Computed values

## HfSiO4 (hafnium silicate) (#141), +1% [001] uniaxial strain, lateral dimensions fixed
HSE06 results
calculated electronic band gap: 7.18 eV
lab value: unstrained HfSiO4 (amorphous): band gap = 6.0 eV

## BaSnF6 (Fm-3m), +1.6% biaxial strain in the (111) plane
evGW@r2SCAN results
calculated electronic band gap: 11.83 eV

## Mg2YTaO6 (#146)
HSEsol results
calculated electronic band gap: 6.00 eV

## δ′-NbN (P63/mmc), +1.12% shear strain between [0001] and [1-100]
LAK results
calculated electronic band gap: 0.00 eV
lab value: unstrained NbN (phase not stated): band gap = 0 eV (a metal, no gap)

## ZrPtSn2S8 (#12)
r2SCAN results
calculated electronic band gap: 0.86 eV

## Pb3Cd2S5 (#160)
HSE06 results
calculated electronic band gap: 1.70 eV

## C10H9N3 (#2), under 0.5 GPa pressure
r2SCAN+rVV10 results
calculated electronic band gap: 2.75 eV

## Ba3Sr3Pb2SbGe3 (#5)
MS-B86bl results
calculated electronic band gap: 0.00 eV

## Sr2NiSO6 (I4/m)
HSE06 results
calculated electronic band gap: 2.76 eV

## La2Sc2In2O (#139)
HSE06 results
calculated electronic band gap: 0.00 eV

## InAl2BN4 (#10)
HSE06 results
calculated electronic band gap: 2.19 eV

## Pd4Te3SeCl8 (Cm)
HSE06+D3(BJ) results
calculated electronic band gap: 1.38 eV

## Cs2NaCoC6N6 (#225)
PBEsol results
calculated electronic band gap: 4.51 eV

## C26H12Br4GaS14 (P21/m), +1.6% biaxial strain in the (001) plane, other dimensions held
HSE03 results
calculated electronic band gap: 0.00 eV

## W2Ta3Ni (Cm), on the lattice of W2Mo3Ni
HSE06 results
calculated electronic band gap: 0.00 eV

## 2H-niobium diselenide
HISS results
calculated electronic band gap: 0.00 eV
lab value: band gap = 0 eV (a metal, no gap)

## ScIr2Al (#225)
PBEsol results
calculated electronic band gap: 0.00 eV

## Rh3Tl4 (#166)
HSE06 results
calculated electronic band gap: 0.00 eV

## CoPSe (cobalt phosphoselenide) (#14)
HSEsol results
calculated electronic band gap: 0.85 eV

## Cd2Zn4S2TeSe3 (Cm), +1% uniaxial strain along [001]
HSE06 results
calculated electronic band gap: 1.72 eV

## CaS2 (calcium disulfide) (#164)
HSE06+D3(BJ) results
calculated electronic band gap: 0.00 eV

## YFe4Cu3O12 (#204), ↑↑↓↓ spin order
PBEsol results
calculated electronic band gap: 0.00 eV

## SrCo2SiGe (I4mm), on the lattice of SrRh2SiGe
HSE06 results
remark: doubtful: the cell isn't fully relaxed
calculated electronic band gap: 0.00 eV

## ordered Ga0.5Al0.5P0.625As0.375 (#156)
HSE06 results
calculated electronic band gap: 1.79 eV

## Ga5Al3As8 (Cm), at 4 GPa
PBE0@PBE results
calculated electronic band gap: 2.42 eV

## YAuOTe (#67)
evGW0@PBEsol results
calculated electronic band gap: 0.53 eV

## C4H6As10 (#14)
EV93 results
calculated electronic band gap: 0.46 eV

## SrZn2Sb2 (#164), +2.4% [1-100] uniaxial strain, lateral dimensions fixed
PBEsol results
calculated electronic band gap: 0.00 eV
lab value: unstrained SrZn2Sb2 (P-3m1): band gap = 0.27 eV (polycrystal, thermal gap from the Seebeck maximum)

## Ti4MoGa (P4/mcc)
r2SCAN results
calculated electronic band gap: 0.00 eV

## ordered SnS0.2Se0.8 (#12), under 6 GPa pressure
LDA results
calculated electronic band gap: 0.00 eV

## CSe2 (carbon diselenide) (#60)
PBEsol+D3(BJ) results
calculated electronic band gap: 2.39 eV

## ZrTa2Se4Te2 (#156), keeping the ZrPt2Se4Te2 lattice
r2SCAN+rVV10 results
calculated electronic band gap: 0.00 eV